Formula  Symmetry  Case  Theory  Remark  Result  lab value
Mg2Sc3Pd4(0001)  P-3m1  8.7 Å slab  DFT (PBEsol)  -  vacuum work function 2.81 eV  -
Y2ZnMnO6  C2/m  -  hybrid DFT (HSE06)  -  calculated largest Eg near the Fermi energy 3.420 eV; calculated gap between the highest occupied and lowest unoccupied levels 3.420 eV; maximum site-projected spin moment 2.745 Bohr magnetons  -
Sn5Te7  P-3m1  Sb_Sn (site 2 of 3), 1 out of 15  DFT-LDA  -  DOS within ~0.4 eV of EF 0.516 states/eV per atom  -
ordered Hf0.75Zr0.25Ru  Pmmm  H_i^{0}, 32-atom cell, chemical potentials of the pure elements  PET-OMat-S (machine-learned potential)  -  energy of formation 0.15 eV  -
Ti5MnIr6  P2/m  Hf_Ti (next to 8 Ir and 4 Ti), 1 out of 10  PET-OMat-S (machine-learned potential)  not the ground state  energy of substitution 0.05 eV  -
Nb4Sn8S12Se11Cl  P3m1  -  rVV10  -  DOS within ~0.4 eV of EF 0.260 states/eV per atom  -
TbNi4Au  F-43m  Ni_Au^{0}, simulation box of 24 atoms  PBEsol+DMFT  -  maximum dynamically screened moment of a d shell in the paramagnetic state 0.593 Bohr magnetons; largest instantaneous d-shell magnetic moment 1.037 Bohr magnetons  -
W2Mo2S5Te3  P3m1  Sc_W (next to 6 S), 1 out of 6  N12  doubtful  M_tot per cell 0.013 Bohr magnetons; maximum site-projected spin moment 0.002 Bohr magnetons  -
Mg3CdSn2O8  Imm2  V_O^{0} (next to 3 Mg and 1 Sn), simulation box of 28 atoms  hybrid DFT (HSE06)  -  calculated largest Eg near the Fermi energy 2.282 eV; calculated gap between the highest occupied and lowest unoccupied levels 2.282 eV  -
CaCu3Si2Ge2O12  C2/m  -  hybrid DFT (HSE06)  -  calculated bandgap 4.19 eV  -
ZrNb4Mn5(110)  P4/mmm  8.6 Å slab  DFT-LDA  -  net magnetic moment μ 0.31 μ_B/atom  -
Cr5MnRh6(010)  Cmmm  16.9 Å slab  SevenNet-l3i5 (machine-learned potential)  not the ground state  surface energy 1.92 J m-2  -
In7GaSe5S3  Pm  -  r2SCAN+D3(BJ)  -  hole effective mass (harmonic mean over directions) 0.284 m₀  -
Hf5ZrN4O6  Cm  V_Hf^{0} (site 3 of 5), 32-atom cell, chemical potentials of the pure elements  MACE-MPA-0 (machine-learned potential)  -  energy of formation 10.00 eV  -
SrAu2SiSe4(100)  I222  6.6 Å slab  DFT (r2SCAN)  -  ionization potential 5.85 eV  -
Zn6SSe5  Pmm2  As_Se (site 2 of 3), 1 out of 10  DFT (r2SCAN)  -  energy of substitution 2.18 eV  -
Ag2PdSn(11-20)  P-6m2  7.5 Å slab  HLE17  -  vacuum work function 4.94 eV  -
AgCu4In  F-43m  Cu_Ag^{0}, simulation box of 24 atoms  DFT (r2SCAN)  -  DOS within ~0.4 eV of EF 0.339 states/eV per atom  -
InGaAl2P4  Pmm2  In_Al^{0}, simulation box of 64 atoms  hybrid DFT (HSE06)  -  calculated largest Eg near the Fermi energy 2.199 eV; calculated gap between the highest occupied and lowest unoccupied levels 2.199 eV  -
La4H3F9  Cm  -  PET-MAD-S 1.6 (machine-learned potential)  -  ΔHf -3.54 eV atom⁻¹  -
CsCaSbBr6(11-20)  P312  3.7 Å slab  hybrid DFT (HSE06)  -  mean distance to the closest neighbouring atom 2.769 Å; film thickness measured between the outermost atomic centers 3.624 Å; minimum interatomic distance 2.618 Å  -
magnesium aluminate spinel  -  -  rSCAN  -  calculated largest Eg near the Fermi energy 6.165 eV; calculated gap between the highest occupied and lowest unoccupied levels 6.165 eV  -
Hf2TaTe6  C2/m  -  HSE06+D3(BJ)  -  calculated bandgap 0.00 eV  -
Cs3TlCd2Ti2O8  P-4  -  BEEF-vdW  doubtful: the cell and its end members may not have kept one structure  ΔH_mix relative to Cs2CdTiO4 (I-4) and Tl2CdTiO4 (I-4) 1.784 meV/atom  -
InAl8  I4/mmm  (100) surface, 8.8 Å film  hybrid DFT (HSE06)  -  DOS within ~0.2 eV of EF 0.323 states/eV per atom  -
WSTe  -  sheet  LAK  -  ionization potential 5.01 eV  -
ZrTi2Se6  C2/m  two-dimensional crystal, 1-layer slab  DFT-LDA  -  calculated bandgap 0.00 eV  -
InGeI3(110)  Cmcm  16.5 Å slab  vdW-DF3-opt1  doubtful: it includes the strain energy of another functional's geometry  surface energy 0.26 J m-2  -
HfNbAg(100)  P4/nmm  6.8 Å slab  HSEsol  doubtful: it includes the strain energy of another functional's geometry  surface energy 2.23 J m-2  -
B2NP(100)  P-4m2  10.1 Å slab  DFT-LDA  doubtful: it includes the strain energy of another functional's geometry  surface energy 1.50 J m-2  -
Ti2Sn3Se10  P-1  Bi_Se (site 2 of 5), 1 out of 20  r2SCAN+D3(BJ)  -  DOS within ~0.4 eV of EF 0.200 states/eV per atom  -
Cs2Sb  Pnma  -  DFT (r2SCAN)  -  lattice parameter a 16.35 Å; lattice parameter b 6.458 Å; length of lattice vector c 11.23 Å  a = 15.985, b = 6.319, c = 10.995 Å (diffraction, on the paper's own axes)